* PtSe4Ta in C2/m: DFT-LDA average volume per atom 21 Å³ per atom
* TiTaRu2 in P4/mmm, -0.5% biaxial strain in the (001) plane: r2SCAN meta-GGA average Fermi velocity 3.465 10⁵ m/s, E(ε) − E(0) 0.531 meV per atom, half-trace of the in-plane stress tensor (compression negative) -1.325 GPa
* NaLiSi2 in Imm2: DFT (PBE) (remark: without LO-TO splitting) ω_max(Γ) 562 cm-1
* Br5CoCs3 in I4/mcm: DFT (PBEsol) hole effective mass m_h* harmonically averaged over directions 5.520 mₑ, maximum local spin moment 2.274 Bohr magnetons
* AsLi2NPb in P4/mmm: DFT (PBE) lattice parameter a 4.166 Å, unit-cell edge length c 4.733 Å, density ρ 6.267 g/cm³, avg. NN distance r_NN 2.312 Å, shortest Pb–X distance (X in the first shell) 2.367 Å, longest Pb–X distance (X = first-shell neighbor) 2.367 Å
* PbSnO2S in P4/mmm: DFT (PBEsol) Voigt–Reuss–Hill shear modulus 57.26 GPa, Hill-averaged Young's modulus 144.6 GPa, C11 236.7 GPa, C12 84.22 GPa, C13 32.39 GPa, C33 167.9 GPa
* O5Ta2 in Pmmn, -0.5% biaxial strain in the (100) plane: DFT (PBE) hole effective mass m_h* harmonically averaged over directions 2.249 mₑ, E(ε) − E(0) 0.797 meV per atom, half-trace of the in-plane stress tensor (compression negative) -1.731 GPa
* CNV2 in P4/mmm, -0.8% biaxial strain in the (110) plane: PET-OMat-S (machine-learned potential) min. optical phonon freq. at Γ (imag. as negative) 107.9 cm-1
* Cu3Ni in Cmmm: DFT (PBEsol) average volume per atom 11 Å³ per atom
* Na3CuO3 in P42/mnm, -0.75% biaxial strain in the (110) plane: DFT-LDA (remark: doubtful) hole effective mass m_h* harmonically averaged over directions 6.710 mₑ
* CdMg4O6Zn in P-3m1: DFT (PBE) hole effective mass m_h* harmonically averaged over directions 1.351 mₑ
* cubic BaZrO3 in Pm-3m, started as Amm2: GW (G₀W₀@PBE) calculated lowest direct band-gap energy E_dir 4.852 eV; vs measured: smallest direct gap = 4.86 eV (cubic perovskite, UV-visible transmittance)
* As5Ga6Sb in P3m1, +1.5% biaxial strain in the (11-20) plane: GFN1-xTB (tight binding) E(ε) − E(0) 3.582 meV per atom, half-trace of the in-plane stress tensor (compression negative) 1.582 GPa
* Zn2Ga2C3 in R3m: optB88-vdW ΔH_f 0.8 eV/atom
* Al4AsP2Sb in Pm: DFT (PBE) (remark: without LO-TO splitting) ω_max(Γ) 407 cm-1
* MnP-type NiSi, -1% biaxial strain in the (001) plane: DFT (PBE) average volume per atom 12 Å³ per atom; vs measured: unstrained NiSi (Pnma): volume = 12.10 Å³/atom (diffraction)